LaScCo4B4 (lanthanum scandium cobalt boride) (P4/mmm, no. 123) / DFT-r2SCAN / V/N 11.6 Å³/atom
ThPd2Ge2 (thorium palladium germanide) (P4/nmm, no. 129) / DFT-r2SCAN / V/N 19.0 Å³/atom
AlAsO4 (aluminum arsenate) (Cmcm, no. 63) / DFT-HSE06 / V/N 10.5 Å³/atom; vs experiment: AlAsO4 (P3121): volume = 13.63 Å³/atom (293 K, diffraction)
gamma′-Ni3Al (Pm-3m) / DFT-r2SCAN / V/N 11.0 Å³/atom
Mg-Hg compound Mg5Hg3 (P6_3/mcm, no. 193) / r2SCAN+rVV10 / V/N 21.1 Å³/atom; vs experiment: volume = 21.90 Å³/atom (diffraction)
TiB12 (Fm-3m) / DFT-r2SCAN / V/N 7.6 Å³/atom
Nb-Ni-Ga compound Nb4NiGa (P4/mcc, no. 124) / DFT-r2SCAN / V/N 16.4 Å³/atom
BeC2N3 (C2/m) / r2SCAN+rVV10 / V/N 12.1 Å³/atom
Na-Au-Pb compound NaAuPb (F-43m, no. 216) / DFT-r2SCAN / V/N 26.1 Å³/atom
ScMgIrPt (F-43m) / DFT-r2SCAN / V/N 16.0 Å³/atom
Sr3Y2Cu4Si3 (P-3m1) / DFT-r2SCAN / V/N 24.9 Å³/atom
MgMo3SeS3 (P-1, no. 2) / DFT-r2SCAN / V/N 18.8 Å³/atom